Within r2SCAN meta-GGA, tetragonal Ru9MoNb2 (P4/mmm, No. 123) ((110) plane strained biaxially by -1.5%) is found to have a N(E) within ~0.4 eV of EF of 0.966 states/eV per atom, a strain energy per atom of 13.35 meV/atom and an average in-plane stress (tensile positive) of -9.635 GPa.
monoclinic TiGeSiO6 (P2, No. 3) (-3% uniaxial strain parallel to [010]) was studied in GGA-PBEsol, where its effective mass of electrons equals 2.80 m_0.
Within SevenNet-0 (machine-learned potential), orthorhombic Zr2HfSn3O9 (Cmmm, No. 65) (remark: without LO-TO splitting) is found to have a maximum zone-center phonon frequency (no LO-TO splitting) of 818 cm^-1.
rhombohedral Mn2SSe (R-3m, No. 166) ((11-20) plane strained biaxially by +2.4%) was studied in GGA-PBEsol (remark: not the ground state), where its total magnetic moment per atom equals 2.13 μB per atom.
A sheet of Bi2InSbSe6 was studied in HSE06@PBE, where its calculated minimum direct band gap equals 1.595 eV.
Hg2ZnTe3 (C2) (+0.5% uniaxial strain along [100]) was studied in GGA-PBE, where its longest Te bond length in the first coordination shell equals 2.769 Å and its average lateral strain equals -0.279 %.
An atomically thin sheet of WS2 (under an in-plane biaxial strain of +2%) was studied in r2SCAN meta-GGA, where its strain energy per atom equals 13.30 meV/atom and its avg. in-plane σ2D (tension > 0) equals 3.575 N/m.
orthorhombic Nb4Ta4SiCN4 (C222, No. 21) ((001) plane strained biaxially by -4.5%) was studied in GGA-PBEsol, where its volume per atom equals 12.1 A^3/atom.
orthorhombic NbTa5N6 (Imm2, No. 44) ((001) plane strained biaxially by +0.8%) was studied in PET-OMat-S (machine-learned potential), where its volume per atom equals 11.7 A^3/atom.
hexagonal Bi3Th5 (P63/mcm, No. 193) was studied in GGA-PBEsol, where its volume per atom equals 30.8 A^3/atom.
tetragonal TaTiBa2O6 (P4/mmm, No. 123) was studied in r2SCAN meta-GGA, where its volume per atom equals 13.3 A^3/atom.
In experiments on unstrained PbTe (Fm-3m), the band gap is 0.3 eV (298 K). Within GGA-PBEsol, rock-salt PbTe (Fm-3m) (+2.4% uniaxial strain along [001], other dimensions held) is found to have a calculated Eg of 0.64 eV.
Cs4Si3S3 (Fmm2) was studied in r2SCAN meta-GGA, where its lattice constant a equals 8.566 Å, its lattice constant b equals 10.57 Å, its lattice parameter c equals 15.84 Å, its volumetric mass density equals 3.298 g/cc and its mean nearest-neighbour distance equals 2.761 Å.
Within r2SCAN meta-GGA, orthorhombic BVSe4 (Cmmm, No. 65) (pressure: 15 GPa) is found to have a total magnetic moment per atom of 0.08 μB per atom.
HFeSe2 (Pnnm) was studied in GGA-PBEsol, where its ΔEf equals -0.18 eV/atom.
When PtS2 (P-3m1) is measured, the highest zone-centre phonon is 343 cm⁻¹ (film, Raman). trigonal PtS2 (P-3m1, No. 164) ((0001) plane strained biaxially by +1%) was studied in PBE+D3(BJ) (remark: without LO-TO splitting), where its maximum zone-center phonon frequency (no LO-TO splitting) equals 327 cm^-1.